Within HSEsol, trigonal palladium thiophosphate (P-3m1) is found to have a theoretical smallest direct band-gap energy Eg,dir of 2.84 eV.
Within r²SCANh, perovskite potassium cobalt trifluoride (Pm-3m) (remark: the highest polar mode's) is found to have a νTO(Γ) of 222 cm⁻¹.
Within revPBE+D3, luberoite (Pt5Se4) is found to have an atomic volume of 18.2 Å³ per atom. Measurements on it find a volume of 18.35 Å³/atom (diffraction).
rock salt ytterbium monosulfide (Fm-3m) was studied in rev-vdW-DF2, where its E_f equals -2.25 eV atom⁻¹. When YbS (Fm-3m) is measured, the formation enthalpy is -97.9 kcal/mol (298 K).
Within HSE, C40 tantalum disilicide (P6422) is found to have an atomic volume of 14.4 Å³ per atom. Experiment gives it a volume of 14.47 Å³/atom (diffraction).
Within GGA-PBE, sillenite-type Bi12TiO20 is found to have an atomic volume of 16.8 Å³ per atom. In experiments on it, the volume is 16.09 Å³/atom (293 K, diffraction).
Within PET-OMat (a learned potential that was trained on PBE), at its own relaxed structure and not DFT's, rhombohedral sodium metaborate (R-3c) is found to have an atomic volume of 11.4 Å³ per atom. In experiments on NaBO2 (R-3c), the volume is 11.08 Å³/atom (diffraction).
tetragonal AIS was studied in HSEsol, where its theoretical bandgap energy equals 1.40 eV. Experiment gives it a band gap of 1.87 eV (chalcopyrite, direct).
Within B3LYP, rock-salt MnO (Fm-3m) is found to have a frequency of the highest optical mode at Γ with LO–TO splitting of 525 cm⁻¹ and a zone-center LO phonon frequency of 525 cm⁻¹. As measured, it has a zone-centre LO phonon of 552 cm⁻¹ (rocksalt, 298 K, IR reflectance).
FeB-type zirconium monosilicide was studied in HSE, where its atomic volume equals 17.5 Å³ per atom. Measurements on ZrSi (Pnma) find a volume of 17.41 Å³/atom (diffraction).
Within DFT-LDA, rock-salt YS (Fm-3m) is found to have an isotropic shear modulus of 50.7 GPa, an E (polycrystalline average) of 132 GPa, a Poisson's ratio (polycrystalline average) of 0.302, an elastic stiffness constant C11 of 278 GPa, an elastic stiffness constant C12 of 27.8 GPa and an elastic stiffness constant C13 of 27.8 GPa. Experiment gives it a shear modulus of 48.88 GPa (NaCl type, polycrystal), a Young's modulus of 125.5 GPa (single crystal, isotropic average of ultrasonic single-crystal elastic constants), a Poisson's ratio of 0.284 (NaCl type, polycrystal), a C11 of 250 GPa and a C12 of 20 GPa.
fluorite CdF2 (Fm-3m) was studied in PBE0, where its νTO(Γ) equals 205 cm⁻¹. As measured, it has a zone-centre TO phonon of 200 cm⁻¹ (fluorite, far-IR reflectance).
Within GGA-PBE, monoclinic hafnia is found to have an E_f of -3.48 eV atom⁻¹. In the lab, HfO2 (P21/c) shows a formation enthalpy of -1113 kJ/mol (monoclinic, 298 K).
Within LAK, B2 RuAl (Pm-3m) is found to have a lattice parameter along the a axis of 3.006 Å. Experimentally, RuAl (Pm-3m) has a = 2.992 Å (quoted from Fleischer et al.).
Within vdW-DF3-opt2, CsCl-type ScAg is found to have an atomic volume of 19.6 Å³ per atom. Experimentally, it has a volume of 19.86 Å³/atom (diffraction).
trigonal CsTa3O6(SeO3)2 (P-3m1) was studied in vdW-DF3-opt2, where its E_f equals -2.29 eV atom⁻¹.